Calculated properties

half-Heusler niobium iron antimonide; GGA-PBEsol; theoretical electronic band gap 0.52 eV; vs lab value: band gap 0.51 eV (at an unstated temperature, from high-temperature transport measurements)
Cs2MgC2O6 (space group R-3m); TPSS; theoretical electronic band gap 3.67 eV
hafnium dioxide (space group No. 137), +2% uniaxial strain along [110], other dimensions held; HSE; theoretical electronic band gap 6.16 eV; vs lab value: unstrained HfO2 (phase not stated): band gap 5.6 eV
Pd₄LuLaBa₂P₄ (space group No. 12); r²SCAN-L; theoretical electronic band gap 0.00 eV
Cu₂Pd₃Ge (space group No. 65), -3% uniaxial strain along [010]; HSE; theoretical electronic band gap 0.00 eV
ZnGdAsO (space group No. 166); HSE; theoretical electronic band gap 1.41 eV
AgCs₃Te (space group No. 176); rev-vdW-DF2; theoretical electronic band gap 0.00 eV
ZrSHCl (space group No. 160), +2.4% uniaxial strain along [1-100], other dimensions held; r²SCAN+rVV10; theoretical electronic band gap 2.35 eV
Ga3BP4 (space group R3m), +2% uniaxial strain along [0001]; evGW@r²SCAN; theoretical electronic band gap 1.85 eV
Zn₃Ca₂SrBa₆ (space group No. 35), -1.5% biaxial strain in the (001) plane; HSE; theoretical electronic band gap 0.00 eV
AuRb₂Cs₃Sb₂ (space group No. 166); r²SCAN+D3(BJ)-ATM; theoretical electronic band gap 1.51 eV
tetragonal yttrium orthoniobate, -0.75% uniaxial strain along [001]; optB86b-vdW; theoretical electronic band gap 3.88 eV; vs lab value: unstrained YNbO4 (monoclinic fergusonite, C2/c): band gap 4.55 eV (powder, UV-vis diffuse reflectance)